First-principles data

compound & symmetry & system & experiment & functional & remark & result \\
\hline
Co2HfZr2S8 & C2/m & on the lattice of Mn2HfZr2S8 & - & PBEsol+SOC & - & electronic density of states near the Fermi level (within about 0.4 eV) 0.616 states/eV per atom; largest single-site spin moment (m$_{max}$) 1.085 μB; magnitude of the largest atomic orbital magnetic moment 0.157 μB \\
IrKCs$_2$O$_6$ & Fm$\bar{3}$m & - & - & MACE-MPA-0 (machine-learned potential) & - & lowest q = 0 optical phonon frequency ν$_{opt}$ (minus sign if imaginary) 26.35 cm^-1 \\
Sc$_2$Ca$_2$O$_5$ & P4/mmm & - & - & hybrid DFT (HSE06) & doubtful & harmonic mean of the directional hole effective masses 1.143 mₑ \\
Zn$_2$CuMgSe$_4$ & I$\bar{4}$2m & - & - & DFT (r2SCAN) & - & lattice parameter a 5.646 Å; c-axis length 11.54 Å; ρ 4.825 g/cc; mean nearest-neighbour distance 2.431 Å \\
Pb$_4$GeSe$_4$Te & R3m & - & - & DFT (PBEsol) & - & theoretical band gap 0.2 eV \\
NiRbO$_6$I & P312 & at the lattice parameters of KNiO$_6$I & - & DFT (PBEsol) & - & mean nearest-neighbour distance 1.965 Å; Rb-site bond length averaged over the 6 nearest neighbours 2.716 Å \\
Au$_2$LiF$_4$ & Fd$\bar{3}$m & - & - & SevenNet-l3i5 (machine-learned potential) & - & lowest q = 0 optical phonon frequency ν$_{opt}$ (minus sign if imaginary) -154.2 cm^-1 \\
In$_3$Hf$_5$ & Cmmm & - & - & DFT (r2SCAN) & - & ρ 11.87 g/cc; mean nearest-neighbour distance 3.076 Å; lattice parameter a 8.721 Å; lattice parameter b 9.003 Å; c-axis length 4.407 Å; Hf-site bond length averaged over the 12 nearest neighbours 3.124 Å \\
Au2CdGeS3Te & Cm & - & - & DFT (PBEsol) & - & volume 24 Å^3/atom \\
Pt5LiAg2 & I4/mmm & +1.5% biaxial strain in the (001) plane & - & DFT (r2SCAN) & - & electronic density of states near the Fermi level (within about 0.2 eV) 0.584 states/eV per atom; strain energy per atom 4.928 meV per atom; mean in-plane stress σ$_∥$ (positive = tensile) 3.452 GPa \\
C$_{16}$H$_6$F$_4$N$_2$O$_2$ & P2$_1$/c & at 4 GPa & - & HSE06+D3(BJ) & doubtful: the cell isn't fully relaxed & theoretical band gap 1.6 eV \\
NiPd$_3$Fe$_2$ & C2/m & - & - & AM05 & - & total magnetic moment per atom 1.3 Bohr magnetons per atom \\
SnZnSi2O6 & R3 & - & - & MS2 & - & harmonic mean of the directional hole effective masses 0.963 mₑ \\
Pb3STeSe & C2/m & -1.2% biaxial strain in the (100) plane & - & r2SCAN+rVV10 & - & harmonic mean of the directional hole effective masses 0.128 mₑ; strain energy per atom 1.803 meV per atom; mean in-plane stress σ$_∥$ (positive = tensile) -0.822 GPa \\
CuCo$_3$ & P$\bar{6}$m2 & biaxially strained by +0.8% in the (0001) plane & - & DFT (PBEsol) & - & total magnetic moment per atom 1.2 Bohr magnetons per atom \\
W2Ru3Ni & Cm & +1.2% biaxial strain in the (100) plane & - & DFT (r2SCAN) & - & lattice parameter a 8.904 Å; lattice parameter b 2.754 Å; c-axis length 7.648 Å; ρ 14.29 g/cc; mean nearest-neighbour distance 2.619 Å; shortest Ni–X distance (X in the first shell) 2.622 Å \\
PdPt$_5$Ta$_4$ & P4/mmm & +3% [100] uniaxial strain & - & PET-OMAD-S (machine-learned potential) & - & strain energy per atom 10.73 meV per atom; uniaxial stress (tension positive) 6.605 GPa \\
Ni$_5$Pt$_7$ & Pmm2 & biaxially strained by -2% in the (010) plane & - & DFT (r2SCAN) & doubtful & strain energy per atom 13.42 meV per atom; mean in-plane stress σ$_∥$ (positive = tensile) -7.695 GPa \\
AuCl3 & P21/c & +1% biaxial strain in the (001) plane & unstrained AuCl3 (P21/c): volume 26.81 Å³/atom (diffraction) & rev-vdW-DF2 & - & volume 26 Å^3/atom \\
Cr$_2$SrKRbO$_8$ & R3m & biaxially strained by +4.5% in the (0001) plane & - & HLE16 & doubtful & effective mass of electrons 5.65 mₑ \\
PbSr$_5$Se$_6$ & P$\bar{3}$1m & - & - & r2SCAN0 & - & theoretical band gap 3.9 eV \\
LuMg$_2$SbO$_6$ & R3 & at the lattice parameters of Mg$_2$ScSbO$_6$ & - & LAK & - & effective mass of electrons 0.42 mₑ \\
Al$_4$NiRu$_2$ & R$\bar{3}$m & - & - & DFT (PBEsol) & without LO-TO splitting & highest phonon wavenumber at q = 0 (without LO–TO splitting) 367 cm^-1 \\
Zr$_3$SnPb$_2$O$_9$ & P4/mmm & - & - & LAK & doubtful: it includes the strain energy of another functional's geometry & formation energy -2.7 eV atom⁻¹ \\
In$_2$B$_2$P$_3$As & P3m1 & - & - & hybrid DFT (HSE06) & - & electronic density of states near the Fermi level (within about 0.2 eV) 0.211 states/eV per atom \\
C7H12Cl6N6O6 & C2 & at 2 GPa & C7H12Cl6N6O6 (C2) at ambient pressure: volume 12.30 Å³/atom (295 K, diffraction) & rVV10 & - & volume 11 Å^3/atom \\
Kr & Im$\bar{3}$m & - & Kr (solid, Fm-3m): band gap 11.6 eV (single crystal) & HSE06+D3 & - & theoretical E$_g$^dir 8.638 eV \\
In4GaP4Sb & R3m & - & - & DFT-LDA & doubtful: it includes the strain energy of another functional's geometry & formation energy -0.2 eV atom⁻¹ \\
Hg$_5$S$_2$Te$_3$ & I$\bar{4}$m2 & shear strain of +3.38% between the [001] and [110] directions & - & SG4 & - & strain energy per atom 1.613 meV per atom; shear component of the stress tensor 0.496 GPa \\
Sr2Sn3O8 & C2/m & - & - & DFT (r2SCAN) & - & formation energy -2.4 eV atom⁻¹ \\
Cu$_2$SrO$_2$ & I4$_1$/amd & biaxially strained by +0.5% in the (110) plane & unstrained Cu2SrO2 (I41/amd): band gap 3.3 eV (298 K) & hybrid DFT (HSE06) & - & theoretical E$_g$^dir 3.231 eV \\
IrSe$_2$ & R$\bar{3}$m & - & - & r2SCAN+rVV10 & - & mean carrier speed at the Fermi energy 3.113 10⁵ m/s \\